Simulation summary

Q: What does r²SCAN+D3(BJ)-ATM+SOC give for a sheet of HfTaSnSe6 in Cm (1 layer) (remark: doubtful: it includes the strain energy of another functional's geometry)?
A: The formation energy is -0.87 eV per atom.

Task: estimate the PET-OMat-S (machine-learned potential) result for Co23B6 in Fm-3m.
Answer: formation energy -0.15 eV per atom

Task: estimate the HSE06 result for ScZr4Ru5 in P4/mmm (remark: doubtful: it includes the strain energy of another functional's geometry).
Answer: formation energy -0.90 eV per atom

Task: estimate the optB88-vdW result for Hf2PdGe2 in P4/mbm (remark: doubtful: it includes the strain energy of another functional's geometry).
Answer: formation energy -0.59 eV per atom

Task: estimate the HSE06+D3(BJ) result for a two-dimensional structure of V2Se3 in C2/m (1 ML) (remark: doubtful: it includes the strain energy of another functional's geometry).
Answer: formation energy -0.63 eV per atom

Task: estimate the PBEsol result for Sc6Te4S in C2/m.
Answer: formation energy -1.17 eV per atom

Task: estimate the MACE-MPA-0 (machine-learned potential) result for Ag9In5 in P3m1.
Answer: formation energy 0.05 eV per atom

Task: estimate the r²SCAN+rVV10 result for CaMg6Y2 in P6/mmm (remark: doubtful: it includes the strain energy of another functional's geometry).
Answer: formation energy -0.06 eV per atom

Q: What does r²SCAN give for Al3GaSb3As in R3m?
A: The formation energy is -0.31 eV per atom.

Q: What does vdW-DF give for Rh5CoAl4 in P4/mmm (remark: doubtful: it includes the strain energy of another functional's geometry)?
A: The formation energy is -0.76 eV per atom.

Task: estimate the r²SCAN result for Ba3Mg4La in P4/mmm.
Answer: formation energy -0.06 eV per atom

Q: What does GAM give for BaBi3 in C2/m (remark: doubtful: it includes the strain energy of another functional's geometry)?
A: The formation energy is -0.27 eV per atom.

Task: estimate the PBEsol result for K2CN2 in C2/m.
Answer: formation energy -0.51 eV per atom

Q: What does MACE-MPA-0 (machine-learned potential) give for MgPtPd4 in Cmmm?
A: The formation energy is -0.37 eV per atom.

Q: What does PBEsol give for Co7Pd2Ni5 in P3m1?
A: The formation energy is 0.07 eV per atom.

Q: What does rMS-RPBEl give for BaInP in Pnma (remark: doubtful: it includes the strain energy of another functional's geometry)?
A: The formation energy is -0.80 eV per atom.

Q: What does MS-B86bl give for K4InBr5 in I4/m (remark: doubtful: it includes the strain energy of another functional's geometry)?
A: The formation energy is -1.55 eV per atom.

Q: What does r²SCAN+SOC give for TaNbC2 in R3m?
A: The formation energy is -0.72 eV per atom.

Q: What does PET-OMat-S (machine-learned potential) give for TaNbVW in F-43m?
A: The formation energy is -0.01 eV per atom.

Task: estimate the MACE-MPA-0 (machine-learned potential) result for Ti3MoC4 in R-3m.
Answer: formation energy -0.67 eV per atom

Q: What does r²SCAN+SOC give for Ag2GeS2Te in Imm2 (remark: doubtful: it includes the strain energy of another functional's geometry)?
A: The formation energy is -0.24 eV per atom.

Task: estimate the BEEF-vdW result for La3Ag2NiGaSn2 in Amm2.
Answer: formation energy -0.52 eV per atom

Q: What does MACE-MPA-0 (machine-learned potential) give for PbRu2O6 in P-31m?
A: The formation energy is -1.15 eV per atom.

Task: estimate the PBEsol result for IrNiCu2Ag3 in Cm.
Answer: formation energy 0.26 eV per atom

Q: What does vdW-DF3-opt1 give for a two-dimensional structure of Sc2Sb2Se3Te3 in Cm (1 ML) (remark: doubtful: it includes the strain energy of another functional's geometry)?
A: The formation energy is -0.69 eV per atom.

Q: What does rev-vdW-DF2 give for Hf5ScRu4Ga2 in I4/mmm (remark: doubtful: it includes the strain energy of another functional's geometry)?
A: The formation energy is -0.64 eV per atom.

Task: estimate the PET-MAD-S 1.6 (machine-learned potential) result for MgLa2Pt2Al3 in Cm.
Answer: formation energy -0.96 eV per atom

Task: estimate the PET-MAD-S 1.6 (machine-learned potential) result for Fr2WBr6 in Fm-3m.
Answer: formation energy -1.34 eV per atom

Q: What does PBEsol give for Ti2PtSi2 in P4/mbm?
A: The formation energy is -0.97 eV per atom.

Q: What does r²SCAN give for SrScCuSeTe2 in Cmcm?
A: The formation energy is -1.43 eV per atom.

Task: estimate the PBEsol result for MgScCu2 in Fm-3m.
Answer: formation energy -0.20 eV per atom

When SiSe2 (Ibam) is measured, the formation enthalpy is -180 kJ/mol (298 K, thermochemical tables).
Task: estimate the r²SCAN+D3(BJ) result for orthorhombic SiSe2.
Answer: formation energy -0.49 eV per atom